- BiSbAs2O8 (Pm, No. 6), under uniaxial strain of +3% in the [001] direction: HSE06@PBE computed electronic band gap 4.34 eV
- BaCaHf2O6 (P4/mmm, No. 123): PBE0@PBE computed electronic band gap 6.11 eV
- H3AlO3 (P212121, No. 19): PBE+D3(BJ) computed electronic band gap 5.89 eV
- PtTe2, 2D slab: HSE06 computed electronic band gap 1.13 eV
- VCr3B3C (Amm2), +1.6% biaxial strain in the (001) plane, other dimensions held: PW91 computed electronic band gap 0.00 eV
- ZnSiN2 (P3m1, No. 156): PBE0 computed electronic band gap 2.93 eV
- Cd4Zn3S7 (Imm2): TPSS computed electronic band gap 1.44 eV
- MgTe (F-43m, No. 216), at 3 GPa: GW (G0W0@PBE) computed electronic band gap 3.93 eV [measured: MgTe (F-43m) at ambient pressure: band gap = 3.6 eV]
- Ba3MgNb2O9 (P-3m1, No. 164), at 10 GPa: PBEsol computed electronic band gap 2.89 eV
- Ga4NAs3 (I-42m, No. 121): RPBE (remark: doubtful: so small a gap may close between the k-points) computed electronic band gap 0.05 eV
- RbGaCuN2 (P-4m2, No. 115): r2SCAN computed electronic band gap 0.00 eV
- Li12Sc4SO11 (Amm2, No. 38), with the lattice vectors of Li12Mn4SO11: r²SCAN+rVV10 computed electronic band gap 0.39 eV
- lead-tin yellow type I (Pb2SnO4) (P42/mbc, No. 135), +2.4% (100) biaxial strain, out-of-plane dimension fixed: PBEsol0 computed electronic band gap 3.71 eV
- ordered Cd0.5Mg0.5Te (P3m1, No. 156), -1.6% (0001) biaxial strain: PBEsol computed electronic band gap 1.31 eV
- In3Cu5O4 (C2/m), at 20 GPa: PBE computed electronic band gap 0.00 eV
- cubic BaTiO3 (Pm-3m), +0.75% biaxial strain in the (110) plane: HSE06 computed electronic band gap 2.97 eV [measured: unstrained BaTiO3 (Pm-3m): band gap = 3.41 eV (thermal gap from high-temperature equilibrium conductivity (above 600 C), conductivity minimum vs PO2)]